Computed values

When cadmium replacing zinc in zinc oxalate [No. 14] (substituted fraction x = 1/4) is calculated with DD-r2SCANH, the computed width of the largest electronic gap close to E_F is 6.970 eV and the computed HOMO-LUMO energy gap ΔE_HL is 6.970 eV.
We ran MS0 on arsenic replacing oxygen (next to 1 W) in huanzalaite (magnesium tungstate) (substituted fraction x = 1/16) (remark: doubtful) and found that its computed width of the largest electronic gap close to E_F is 1.150 eV. In experiments on undoped MgWO4 (P2/c), the band gap is 4.95 eV (77 K, excitation threshold of thermally stimulated luminescence).
When hydrogen replacing oxygen (1-fold site) in alpha-vanadium pentoxide [No. 59] (doped with 10% hydrogen) is calculated with r2SCAN+D3(BJ)-ATM, the computed width of the largest electronic gap close to E_F is 1.024 eV and the computed HOMO-LUMO energy gap ΔE_HL is 0.000 eV. When undoped V2O5 (Pmmn) is measured, the band gap is 2.2 eV (indirect).
When a neutral missing zinc atom in CaZn2P2 [No. 164] (30-atom supercell) is calculated with r2SCAN meta-GGA, the computed width of the largest electronic gap close to E_F is 1.128 eV and the computed HOMO-LUMO energy gap ΔE_HL is 0.000 eV.